Calculations on CsCl-type AlRh with MACE-MPA-0 (machine-learned potential) yield a shear modulus (VRH average) of 103.8 GPa, an E_VRH of 266.2 GPa, an elastic tensor component C11 of 318.9 GPa, an elastic tensor component C12 of 146.2 GPa, an elastic tensor component C44 of 117.4 GPa and a ν_H of 0.282.
With SevenNet-0 (machine-learned potential), we obtain for orthorhombic ordered Sn₀.₃Ge₀.₃Si₀.₄ (space group Imm2) (-0.75% uniaxial deformation along [010]) a strain energy of 0.210 meV atom⁻¹ and a uniaxial stress σ (positive in tension) of -0.372 GPa.
Calculations on monoclinic MgZnFe₂F₁₀ (space group C2) with GGA-PBEsol (remark: not the ground state) yield a heat of formation of -2.41 eV atom⁻¹.
With GGA-PBEsol, we obtain for orthorhombic VMnAl₂B₂ (space group Amm2) an electronic DOS in a window of about ±0.2 eV centered on the Fermi energy of 0.434 states/eV per atom, a spin polarization near the Fermi level of 31.64 % and a largest atomic spin magnetic moment of 0.780 Bohr magnetons.
With PET-MAD-S 1.6 (machine-learned potential), we obtain for trigonal Ta₂NbCrN₄ (space group P3m1) (ε_biax = +3.6% in the (0001) plane) a strain energy of 0.872 meV atom⁻¹ and an avg. in-plane stress (+ = tension) of -9.920 GPa.
With GW (G0W0@PBEsol), we obtain for rhombohedral Sc₃AlO₆ (space group R3) a calculated VBM–CBM gap of 6.66 eV.
With r²SCAN, we obtain for hexagonal Ir₂Si (space group P6₃/mmc) (at p = 5 GPa) (remark: without LO-TO splitting) a top zone-centre optical mode of 371 cm-1.
With GGA-PBEsol, we obtain for TiNbAlC (space group P-6m2) (+0.5% biaxial strain in the (0001) plane) an average volume per atom of 14.0 A^3/atom.
With PET-MAD-S 1.6 (machine-learned potential), we obtain for monoclinic HfZrSiPd (space group Pm) a bulk modulus B_0 of 142 GPa.
Calculations on tetragonal Mg₂ScSbO₂ (space group I4/mmm) (at p = 4 GPa) with GGA-PBEsol yield an average volume per atom of 14.3 A^3/atom.
Calculations on trigonal PdCuSn₂ (space group P-3m1) with GGA-PBEsol yield a calculated density of 8.898 g/cm3, a nearest-neighbor distance averaged over all atoms of 2.662 Å, a lattice constant a of 4.076 Å, a lattice parameter c of 5.285 Å and a ⟨d_NN⟩ (Pd site, 8-fold coordination) of 2.698 Å.
Calculations on triclinic Bi₃PO₇ (space group P-1) with SevenNet-0+D3(BJ) (machine-learned potential) yield a bulk modulus B_0 of 89 GPa.
Calculations on tetragonal Ca₂ZrTiO₆ (space group P4/mmm) with GGA-PBE (remark: doubtful) yield an effective mass of electrons of 0.69 m0.
With HSE, we obtain for orthorhombic ordered InCl₀.₅I₀.₅ (space group Amm2) (ε_biax = +1.2% in the (001) plane) a calculated smallest valence-to-conduction band gap at the same k-point of 1.764 eV.
With rev-vdW-DF2, we obtain for tetragonal MgSnGe₂O₄ (space group I4mm) (at p = 1.5 GPa) an average volume per atom of 15.1 A^3/atom.
With rigid-ion Morse (force field), we obtain for tetragonal ordered Zr₀.₂₅Ti₀.₇₅O₂ (space group P-4m2) (-1.5% uniaxial deformation along [001]) an average volume per atom of 12.1 A^3/atom.
With HSE06@PBE, we obtain for monoclinic Pb₂SiSe₄ (space group P2₁/c) (ε_biax = -0.75% in the (001) plane) a calculated VBM–CBM gap of 1.94 eV.
Calculations on hexagonal FeZnO₂ (space group P-6m2) with DFT-LDA (remark: not the ground state) yield an average volume per atom of 10.9 A^3/atom.
Calculations on rutile-type ZrO₂ (with the lattice vectors of SnO₂) with DFT-LDA yield a calculated VBM–CBM gap of 3.79 eV. When unstrained ZrO2 (P21/c) is measured, the band gap is 5.5 eV.
With TPSS, we obtain for triclinic HfWGeSiO₈ (space group P-1) (remark: doubtful: it includes the strain energy of another functional's geometry) a heat of formation of -2.35 eV atom⁻¹.
Calculations on hexagonal ZnTe (space group P6₃mc) with DFT-LDA yield a minimum optical phonon frequency ω_min at the Γ point (imaginary modes negative) of 40.83 cm-1.
Calculations on Zn4Sn2SiGeO12 (space group R3) (at 10 GPa) with PBE+D3(BJ) yield a hole conductivity effective mass (directional harmonic mean) of 2.489 m0.
Calculations on hexagonal ordered Sn₀.₅Ge₀.₅ (space group P6₃mc) (+1.2% uniaxial deformation along [0001]) with PW91 yield a calculated VBM–CBM gap of 0.00 eV.
Calculations on ZrVMo2Si4 (space group Pmm2) (on the lattice of ZrTiMo2Si4) with optB88-vdW yield an electronic DOS in a window of about ±0.2 eV centered on the Fermi energy of 0.664 states/eV per atom.